| Compound | Space group | System | Theory | Remark | Result | experimental value |
|---|---|---|---|---|---|---|
| trigonal PbRuTeO6 | P312 | +1% biaxial strain in the (0001) plane | SOGGA | - | highest spin moment of any atom 1.389 μB; elastic strain energy 2.148 meV per atom; half-trace of the in-plane stress tensor (compression negative) 2.603 GPa | - |
| orthorhombic PdNO2F6 | Cmmm | at 1.5 GPa | HSE06+D3(BJ) | - | highest spin moment of any atom 0.479 μB | - |
| trigonal BaInFeF6 | P3m1 | - | DFT-HSE06 | - | highest spin moment of any atom 4.250 μB | - |
| Rb2VI3F | Immm | - | DFT-HSE06 | - | highest spin moment of any atom 2.458 μB | - |
| rhombohedral KTbS2 | R-3m | - | DFT-PBEsol | - | highest spin moment of any atom 5.865 μB | - |
| alpha-O | C2/m | at 4.5 GPa | MN15-L | - | highest spin moment of any atom 0.842 μB | - |
| VMoSSe3 | P3m1 | - | r2SCAN+D3(BJ)+SOC | - | highest spin moment of any atom 1.084 μB; maximum absolute site-resolved orbital moment m_orb 0.007 μB | - |
| triclinic InFeF6 | P-1 | - | r2SCAN+rVV10 | - | highest spin moment of any atom 4.186 μB | - |
| tetragonal Sr2Mn2OTe2F2 | I4/mmm | -1.5% uniaxial strain along [110], other dimensions held | r2SCAN+rVV10 | - | highest spin moment of any atom 4.103 μB; elastic strain energy 1.871 meV per atom; σ (uniaxial, tension positive) -2.059 GPa | - |
| elpasolite Cs2KCuF6 | - | -2.4% biaxial strain in the (111) plane, other dimensions held | WC | - | highest spin moment of any atom 1.048 μB; elastic strain energy 7.025 meV per atom; half-trace of the in-plane stress tensor (compression negative) -2.895 GPa | - |
| Sr2MnSnO6 | I4/m | -1.2% biaxial strain in the (001) plane | LDA+U | - | highest spin moment of any atom 2.821 μB | - |
| rhombohedral NiSnF6 | R-3 | - | DFT-r2SCAN | - | highest spin moment of any atom 1.773 μB | - |
| K2MnCl4Br2 | I4/mmm | +1.2% biaxial strain in the (001) plane | DD-r2SCANH | - | highest spin moment of any atom 3.526 μB | - |
| tetragonal Tl2MnSnS4 | I-42m | - | r2SCAN+rVV10 | doubtful: the result may have an error that comes from the set-up or the analysis | highest spin moment of any atom 4.389 μB | - |
| La2Mn2O3S2 | I4/mmm | on the lattice of La2Fe2O3S2 | DFT-HSE06 | - | highest spin moment of any atom 4.222 μB | - |
| monoclinic Sr2MnZnO2S2 | Cm | - | LDA+U | - | highest spin moment of any atom 4.442 μB | - |
| rhombohedral CdNiC2O6 | R-3 | -1% biaxial strain in the (0001) plane | DFT (LDA) | - | highest spin moment of any atom 1.555 μB | - |
| Cs2MoOBr5 | I4mm | +1.5% biaxial strain in the (001) plane | PBEsol+U | - | highest spin moment of any atom 0.968 μB | - |
| tetragonal CoGa2Se4 | I-42m | - | DFT (LDA) | - | highest spin moment of any atom 2.030 μB | - |
| monoclinic NiWO4 | P2/c | +1% biaxial strain in the (001) plane | DFT-HSE06 | not the ground state | highest spin moment of any atom 1.761 μB; elastic strain energy 1.811 meV per atom; half-trace of the in-plane stress tensor (compression negative) 2.749 GPa | NiWO4 (P2/c): ordered moment = 2.25 μB (for Ni, by neutron diffraction, on a single crystal) |
| rhombohedral Ba2OsBiO6 | R-3 | -1.5% uniaxial strain along [1-100] | rev-vdW-DF2 | not the ground state | highest spin moment of any atom 1.988 μB | - |
| rhombohedral Ba3NiO4 | R-3c | -1.2% uniaxial strain along [11-20] | DFT-HSE06 | - | highest spin moment of any atom 1.513 μB; elastic strain energy 0.865 meV per atom; σ (uniaxial, tension positive) -1.278 GPa | - |
| trigonal Li3CeBi2 | P-3m1 | -1.5% biaxial strain in the (10-10) plane | HISS | - | highest spin moment of any atom 1.006 μB; elastic strain energy 3.153 meV per atom; half-trace of the in-plane stress tensor (compression negative) -1.422 GPa | - |
| cubic Sr2YFeO6 | Fm-3m | - | vdW-DF-cx | not the ground state | highest spin moment of any atom 2.352 μB | - |